[DFT (LDA)] AgCd2AlTe4 (I-42m), at 1.5 GPa: lowest optical phonon at the zone centre (negative if imaginary) = 30.35 cm⁻¹
[MACE-MPA-0 (machine-learned potential)] Cd1 Pb2 S2 Te1 (Cm): highest zone-centre vibration of the computed cell = 231.9 cm⁻¹
[DFT-r2SCAN] Al2 Ga1 P2 Sb1 (Imm2): hole mass (harmonic mean over directions) = 0.260 m_e, shear modulus (Hill average) = 44.98 GPa, Young's modulus (Hill average) = 112.6 GPa, Poisson's ratio (Hill average) = 0.252, Vickers hardness (empirical estimate) = 6.792 GPa
[DFT-r2SCAN] Ca2 La1 O6 Ta1 (R-3), on the lattice of Sr2LaTaO6: static dielectric constant = 34; vs experimental value: unstrained Ca(La0.5Ta0.5)O3 (alloy, perovskite, P21/c): static permittivity = 23 (ceramic, microwave frequency)
[DFT (LDA)] GaSb (P42/mnm): volume = 29 Å³ per atom
[PET-OMAD-S (machine-learned potential)] PbGe3Si (Imm2), on the lattice of SnGe3Si: lowest optical phonon at the zone centre (negative if imaginary) = 25.56 cm⁻¹
[r²SCAN+D3(BJ)] tungstenite (WS2) (P6_3/mmc), +0.75% uniaxial strain along [11-20]: lowest optical phonon at the zone centre (negative if imaginary) = 25.69 cm⁻¹, mean lattice thermal conductivity at 300 K = 133.2 W/(m K), lattice thermal conductivity across the c axis at 300 K = 198.1 W/(m K), lattice thermal conductivity along the c axis at 300 K = 3.511 W/(m K), mean lattice thermal conductivity at 300 K with a single isotope of each element = 185.3 W/(m K); vs experimental value: unstrained WS2 (P63/mmc): thermal conductivity = 53 W/(m K) (bilayer), thermal conductivity = 124 W/(m K) (in the basal plane, 295 K), thermal conductivity = 1.7 W/(m K) (along c, 295 K)
[DFT (LDA)] Cu1 Hf2 Ru1 (P4/mmm): formation energy = -0.4 eV per atom